According to SevenNet-l3i5 (machine-learned potential), orthorhombic MgGeN2 (Pna21) (+0.75% uniaxial strain along [001]) has a V/N of 12.1 A^3/atom.
According to PBE0, ordered Zr0.5Hf0.5O2 (#119) (using the ZrTiO4 cell parameters) has a computed lowest direct bandgap of 6.922 eV.
According to LDA, WN (P63mc) has a DOS within ~0.2 eV of E_F of 0.696 states/eV per atom and a mean Fermi speed of 3.899 10⁵ m/s.
At the r²SCAN level, Fe3MnPtNi (#99) (biaxial ε_∥ = -0.75%, (001) plane) shows a computed band-gap energy of 0.00 eV.
According to LDA, half-Heusler ZrCoBi (uniaxial strain ε = +0.75% along [110]) has a V/N of 19.0 A^3/atom.
At the r²SCAN level, WMoP3As (#8) shows a DOS within ~0.2 eV of E_F of 0.165 states/eV per atom.
According to r²SCAN, CrO (#131) (biaxial ε_∥ = +0.8%, (001) plane) has a largest single-site spin moment (m_max) of 3.405 μB, an E_strained − E_unstrained of 0.670 meV per atom and a mean in-plane stress (negative in compression) of 1.420 GPa.
According to PBE, ordered Al0.75In0.25N (#215) has a static ε_r of 9.7.
At the PBE level, TaNb2Ru9 (#123) (uniaxial strain ε = -2.4% along [110]) shows a computed band-gap energy of 0.00 eV.
At the PBE level, CdHgPCl (Pmm2) (+2.4% biaxial strain in the (010) plane) shows a computed lowest direct bandgap of 1.134 eV.
At the r²SCAN+D3(BJ) level, In4Ga4SSe7 (#156) shows a computed band-gap energy of 0.96 eV.
According to PET-OMAD-S (machine-learned potential), ordered Zr0.4Ti0.6N (#12) has a V/N of 10.3 A^3/atom.
According to SevenNet-0 (machine-learned potential), a sheet of GeBiSbS4 (remark: without LO-TO splitting) has a top zone-centre optical mode of 272 cm-1.
At the LDA level, CdIn2GeO4 (#164) shows a DOS(E_F) of 0.283 states/eV per atom.
According to PET-OMAD-S (machine-learned potential), Cu2ZrSb2 (#164) (remark: without LO-TO splitting) has a top zone-centre optical mode of 227 cm-1.
At the PBE+D4 level, wurtzite MgSe (P63mc) shows a computed band-gap energy of 2.66 eV. Measurements on MgSe (zincblende, F-43m) find a band gap of 4.0 eV.
According to PBEsol, YHfNO2 (Pmma) has a direction-averaged hole mass m_h (harmonic mean) of 0.489 mₑ.
At the PBEsol level, KYHf2O6 (Amm2) shows a computed band-gap energy of 3.99 eV.
According to PBE, Zr3Sn (#225) (uniaxial strain ε = +3% along [111]) has a V/N of 22.6 A^3/atom. As measured, unstrained Zr3Sn (Pm-3n) has a volume of 22.31 Å³/atom (diffraction).
According to HSEsol, InGa2AlTe4 (#156) has a computed band-gap energy of 0.74 eV.
At the PBE+D3(BJ) level, HfZrI4Cl4 (#3) (remark: without LO-TO splitting) shows a top zone-centre optical mode of 360 cm-1.
At the PBE+D3(BJ) level, beta-MoTe2 (biaxial ε_∥ = +4.5%, (001) plane) shows a lattice constant a of 6.622 Å, a lattice constant b of 3.625 Å, a unit cell dimension c of 12.79 Å, a density of 7.614 g cm⁻³, a nearest-neighbor distance averaged over all atoms of 2.739 Å and a smallest first-neighbour distance of molybdenum of 2.697 Å. Experiment gives MoTe2 (1T' monoclinic, P21/m) a = 6.328, b = 3.477 Å (300 K, monoclinic setting, neutron powder diffraction, on the paper's own axes). Experiment gives unstrained MoTe2 (β, monoclinic, P21/m) a density of 7.67 g/cm³.
At the B3LYP level, marcasite-type RuSb2 (biaxial ε_∥ = +2.4%, (001) plane) shows a computed band-gap energy of 1.10 eV. Measurements on unstrained RuSb2 (orthorhombic marcasite-type, Pnnm) find a band gap of 0.29 eV (single crystal, electrical resistivity).
According to PBEsol, Pb3SnTi2O9 (#65) has an E_form of -2.09 eV/atom.
According to HSE06@PBE, InAl5As6 (Cm) has a computed band-gap energy of 1.92 eV.
According to PET-OMat-S (machine-learned potential), Zr6C5N (#12) has a polycrystalline shear modulus in the Voigt-Reuss-Hill approximation of 159.7 GPa and a Hill Young's modulus E_H of 385.0 GPa.
According to PBEsol, α-Tl has a V/N of 28.4 A^3/atom. As measured, it has a volume of 28.57 Å³/atom (297 K, diffraction).
According to MACE-MPA-0 (machine-learned potential), Zr5Bi3Sb (#193) has a polycrystalline shear modulus in the Voigt-Reuss-Hill approximation of 48.12 GPa, a Hill Young's modulus E_H of 124.3 GPa, a single-crystal elastic constant C11 of 172.4 GPa, a single-crystal elastic constant C12 of 73.40 GPa, a single-crystal elastic constant C13 of 60.12 GPa and a single-crystal elastic constant C33 of 161.5 GPa.
At the PBEsol level, BaSrZr2O6 (#121) (remark: doubtful: it includes the strain energy of another functional's geometry) shows an E_form of -3.39 eV/atom.
According to PBE, CdZn2PAs (P4mm) has a DOS within ~0.2 eV of E_F of 0.230 states/eV per atom.
According to r²SCAN, As4SeS (Pc) (at 3 GPa) has a DOS within ~0.4 eV of E_F of 0.298 states/eV per atom.
According to PBEsol, PbCdSSe (R3m) (+3% biaxial strain in the (11-20) plane) has a lattice strain Δd/d_0 of the (11-20) planes of -2.819 %.